| Compound | Symmetry | Case | experiment | Method | Remark | Result |
|---|---|---|---|---|---|---|
| tricobalt tetrasulfide | I4_1/amd | neutral S vacancy, 28 atoms/cell | - | PBEsol | - | average outward relaxation of the first-neighbor shell around the defect 0.132 Å; maximum displacement of a host atom from its unrelaxed position 0.202 Å |
| CoFe2(100) slab | Fmmm | 4.2 Å thick layer | - | MEAM (force field) | - | surface energy 2.39 J/m^2 |
| Pt3Zn3Al2 | Pm | neutral Zn vacancy (next to 3 Al, 6 Pt and 4 Zn), 32-atom cell, from the pure elements | - | PET-MAD-S 1.6 (machine-learned potential) | - | defect formation enthalpy ΔHf 0.95 eV |
| rutile VO2 | P42/mnm | Ta substituting for V, 1 in 8 | - | r2SCAN | doubtful: it includes the strain energy of another functional's geometry | substitution energy E_sub -1.88 eV |
| Si3Ge5 | P-43m | - | - | PBE0 | - | computed E_gap 1.58 eV |
| α-sodium trioxovanadate(V) | C2/c | - | NaVO3 (Cc): volume 13.74 Å³/atom (diffraction) | MACE-MPA-0 (machine-learned potential) | - | mean atomic volume 15.3 A^3/atom |
| face-centered cubic aluminum(110) slab | - | 11.4 Å thick layer | Al (Fm-3m): mean surface energy 0.98 J/m² (crystal-vapor) | SevenNet-0 (machine-learned potential) | - | surface energy 0.71 J/m^2 |
| ZrTa4C5 | R-3m | B substituting for C (site 3 of 3), 5% B | - | PBE | - | density of states within about 0.4 eV of the Fermi energy 0.290 states/eV per atom |
| TiHf2C3(001) slab | Immm | 19.1 Å thick layer | - | PBEsol | - | density of states within about 0.2 eV of the Fermi energy 0.251 states/eV per atom |
| Ti2LaKO6 | Amm2 | neutral K vacancy, 40 atoms/cell | - | PBEsol | - | average outward relaxation of the first-neighbor shell around the defect 0.033 Å; maximum displacement of a host atom from its unrelaxed position 0.067 Å |
| TiWO4(100) slab | Imm2 | 6.0 Å thick layer | - | r2SCAN | - | VBM depth below vacuum 3.97 eV |
| Mg4SSe3 | R3m | neutral S vacancy, 32-atom cell | - | LDA | - | average outward relaxation of the first-neighbor shell around the defect -0.145 Å; maximum displacement of a host atom from its unrelaxed position 0.359 Å |
| ordered Ta0.8Nb0.2N | P-6m2 | C substituting for N (site 2 of 3), dopant: C, 20% | - | PBEsol | - | density of states within about 0.4 eV of the Fermi energy 0.270 states/eV per atom |
| lithium antimonate(11-20) slab | R-3 | 5.2 Å thick layer | - | r2SCAN | - | electron affinity 4.70 eV |
| B1 magnesium sulphide(001) slab | - | 7.8 Å thick layer | - | HSE06@PBE | - | computed direct band gap 4.312 eV |
| ordered Hf0.5Zr0.5Si(100) slab | P2_1/c | 12.2 Å thick layer | - | PBE | doubtful: it includes the strain energy of another functional's geometry | surface energy 1.94 J/m^2 |